Computed values

We ran PBEsol on Ag3Cd2BiO6 (space group C2/m) and found that its mean density of states in a window of roughly ±0.4 eV centred on EF is 0.243 states/eV per atom, its GH is 21.52 GPa, its E_VRH is 60.29 GPa, its ν_VRH is 0.401, its polycrystalline longitudinal sound velocity is 4.133 km s⁻¹ and its transverse elastic wave velocity in the polycrystal is 1.683 km s⁻¹.
We ran HISS on YAgZrS4 (space group Imma) and found that its calculated smallest direct gap is 1.885 eV.
As measured, Bi2O3 (P-421c) has a volume of 16.91 Å³/atom (diffraction). We ran r2SCAN+D3(BJ) on Bi2O3 (space group R3m) and found that its V/N is 18.4 Å3/atom.
When HfZrMo3Cr (space group R3m) is calculated with MACE-MPA-0 (machine-learned potential), the V/N is 17.4 Å3/atom.
When Mg2Hg2Se3Te (space group R3m) is calculated with r²SCAN, the calculated density is 5.719 g/cc, the ⟨dNN⟩ is 2.628 Å, the lattice parameter a is 4.388 Å, the lattice parameter c is 42.54 Å and the average nearest-neighbor distance at the 4-coordinate Mg site is 2.654 Å.
We ran GLLB-SC on Rb2Li2CaZnSe4 (space group C222) (+1.12% shear strain between [010] and [001]) and found that its calculated band gap Eg is 4.18 eV.
When Lu2B2O4SeS (space group Cm) is calculated with PBEsol, the Debye temperature from elastic constants is 255.0 K.
When YMgAl4 (space group F-43m) is calculated with N12, the frequency of the lowest Γ-point optical mode (negative values denote imaginary frequencies) is 174.2 cm-1.
We ran r²SCAN on Sn2Ge2S3Se (space group Cm) (remark: doubtful: it relaxed to a cell whose proportions differ from the given one's by over 8%; without LO-TO splitting) and found that its maximum zone-center phonon frequency (no LO-TO splitting) is 252 cm-1.
When Y2ScPt6Pd3 (space group C2/m) (+1.5% (010) biaxial strain, out-of-plane dimension fixed) is calculated with r²SCAN, the mean density of states in a window of roughly ±0.4 eV centred on EF is 0.662 states/eV per atom, the E_strained − E_unstrained is 9.119 meV per atom and the mean in-plane normal stress in the tension-positive convention is 5.559 GPa.
When InGaAs2 (space group Cm) (+1.5% (001) biaxial strain, out-of-plane dimension fixed) is calculated with PBEsol (remark: without LO-TO splitting), the maximum zone-center phonon frequency (no LO-TO splitting) is 239 cm-1.
When ScAsO4 (space group P2/c) is calculated with r2SCAN0, the calculated band gap Eg is 5.74 eV.
When YAgSSe (space group Cmm2) is calculated with r²SCAN, the V/N is 23.2 Å3/atom.
When LaBiO2Te (space group I4mm) is calculated with PBEsol, the calculated density is 8.168 g/cc, the ⟨dNN⟩ is 2.563 Å, the lattice parameter a is 4.038 Å, the lattice parameter c is 12.66 Å and the average nearest-neighbor distance at the 4-coordinate Bi site is 2.329 Å.
In the lab, unstrained Ge2N2O (Cmc21) shows a volume of 13.68 Å³/atom (diffraction). We ran BLYP on Ge2N2O (space group Cmc21) (+2% uniaxial strain along [010]) and found that its V/N is 15.0 Å3/atom.
When YInSe2 (space group R3m) is calculated with PBEsol, the calculated smallest direct gap is 1.529 eV.
When Ta3Cd (space group Cmmm) is calculated with MS-B86bl, the mean density of states in a window of roughly ±0.2 eV centred on EF is 0.921 states/eV per atom and the Fermi velocity averaged over the Fermi surface is 3.945 10⁵ m/s.
When Pt2PdAl (space group Fmmm) is calculated with HSE03, the mean density of states in a window of roughly ±0.4 eV centred on EF is 0.433 states/eV per atom.
We ran PBEsol on BaV2PdO8 (space group P-3) (ε_biax = -1% in the (11-20) plane) and found that its total (electronic + ionic) dielectric constant is 12.3.
When BSF (space group Amm2) is calculated with r2SCAN+D3(BJ), the enthalpy of formation is -1.58 eV per atom.
We ran LDA on InHBrI (space group R3m) (fixed YHBrI cell) and found that its frequency of the lowest Γ-point optical mode (negative values denote imaginary frequencies) is -55.52 cm-1.
When HfNbInAl (space group P4mm) is calculated with PBEsol, the ρ0λ within the basal plane is 13.80 10⁻¹⁶ Ω m², the ν_VRH is 0.289, the polycrystalline longitudinal sound velocity is 4.780 km s⁻¹, the transverse elastic wave velocity in the polycrystal is 2.605 km s⁻¹ and the Debye temperature from elastic constants is 326.7 K.
When TaVSi2As2 (space group P4mm) is calculated with r²SCAN, the enthalpy of formation is -0.50 eV per atom.
When Li2TlAsBr6 (space group R-3) is calculated with LDA, the enthalpy of formation is -1.21 eV per atom.
We ran r²SCAN on TaNbAsP (space group Cm) and found that its mean Nb–neighbor distance (6 nearest neighbors) is 2.580 Å and its mean Ta–neighbor distance (6 nearest neighbors) is 2.581 Å.
When Mg2TiGeO6 (space group C2/m) is calculated with PBEsol (remark: without LO-TO splitting), the maximum zone-center phonon frequency (no LO-TO splitting) is 709 cm-1.
We ran GFN1-xTB (tight binding) on Ge7Si5C2 (space group R3m) and found that its V/N is 20.1 Å3/atom.
We ran HSE12+SOC on Mg3CuZn2 (space group P4/mmm) and found that its calculated band gap Eg is 0.00 eV.
We ran optB86b-vdW on TaTi2Ni6Al3 (space group Immm) (remark: doubtful: it includes the strain energy of another functional's geometry) and found that its enthalpy of formation is -0.58 eV per atom.
When W3V (space group Cmmm) is calculated with HISS, the calculated band gap Eg is 0.00 eV.
When Cd3Hg2S5 (space group R3m) ([0001] axis strained uniaxially by -1%) is calculated with PBEsol (remark: without LO-TO splitting), the maximum zone-center phonon frequency (no LO-TO splitting) is 294 cm-1.
When Sr2Cu2SiGe (space group P-6m2) is calculated with SevenNet-0 (machine-learned potential), the GH is 16.68 GPa, the E_VRH is 45.09 GPa, the C11 is 83.36 GPa, the C12 is 52.92 GPa, the C13 is 35.31 GPa and the C33 is 58.05 GPa.